First-principles data

With r2SCAN, we obtain for tetragonal TiPd₂ (I4/mmm, #139) a volume of 15 Å³ per atom.
Calculations on orthorhombic MgY₂Rh₂ (Immm, #71) (1.5 GPa) with r2SCAN yield a volume of 21 Å³ per atom.
Calculations on tetragonal Ag₂SeI₄ (I4/m, #87) with r2SCAN+D3(BJ)-ATM yield a volume of 34 Å³ per atom.
Calculations on cubic IrPdCuGa (F4̄3m, #216) with r2SCAN+rVV10+SOC yield a volume of 13 Å³ per atom.
With HSE12, we obtain for tetragonal Y₂AsN (P4/mmm, #123) a volume of 20 Å³ per atom.
Calculations on orthorhombic Sc₂Ni₂Ge (Immm, #71) (biaxially strained by +2% in the (010) plane) with LDA yield a volume of 15 Å³ per atom.
With MS-PBEl, we obtain for orthorhombic Hf₂V₂C₃N (Pmmm, #47) a volume of 11 Å³ per atom.
Calculations on monoclinic Ca₂Pb₃O₈ (C2/m, #12) with MACE-MPA-0+D3(BJ) (machine-learned potential) yield a volume of 15 Å³ per atom.
Calculations on tetragonal Ba₂Cu₂CoO₂Se₂ (I4/mmm, #139) with PET-OMat-S (machine-learned potential) yield a volume of 19 Å³ per atom.
Calculations on tetragonal Co₃Cu (P4/mmm, #123) with EAM (force field) yield a volume of 11 Å³ per atom.
Calculations on KNaAu2Se2 (Amm2) with HSE06 yield a volume of 30 Å³ per atom.
With r2SCAN, we obtain for hexagonal TiSe (P6̄m2, #187) a volume of 17 Å³ per atom. As measured, TiSe (P63/mmc) has a volume of 17.06 Å³/atom (diffraction).
With TM, we obtain for tetragonal Ti₂TaSb (P4/mmm, #123) a volume of 18 Å³ per atom.
Calculations on monoclinic Bi₄TeSe₅ (Cm, #8) with HSE06+D3(BJ) yield a volume of 28 Å³ per atom.
Calculations on trigonal Zr₃Al₃Si₂C₄ (P3̄m1, #164) with r2SCAN+SOC yield a volume of 14 Å³ per atom.
With PBEsol, we obtain for orthorhombic Al₂B₄N₃P₃ (C222, #21) a volume of 10 Å³ per atom.
Calculations on monoclinic SnSi₃Ge₄ (Pm, #6) with GFN1-xTB (tight binding) yield a volume of 24 Å³ per atom.
With PBEsol, we obtain for rhombohedral HgMg₂S₂Se (R3m, #160) a volume of 25 Å³ per atom.
Calculations on rhombohedral BiInF₆ (R3̄, #148) with r2SCAN yield a volume of 17 Å³ per atom.
Calculations on hexagonal BaAl₂Sn₃ (P6/mmm, #191) with PBEsol (remark: doubtful: it relaxed to a cell whose proportions differ from the given one's by over 8%) yield a volume of 27 Å³ per atom.
With LDA, we obtain for rhombohedral SrLaNS (R3m, #160) a volume of 21 Å³ per atom.
With mBEEF, we obtain for monoclinic Y₃GeTe₂ (C2/m, #12) a volume of 28 Å³ per atom.
With PBEsol, we obtain for trigonal InGeGaTe₃ (P3m1, #156) a volume of 27 Å³ per atom.
With PET-OMat-S (machine-learned potential), we obtain for tetragonal MgPd₅Te (P4/mmm, #123) a volume of 17 Å³ per atom.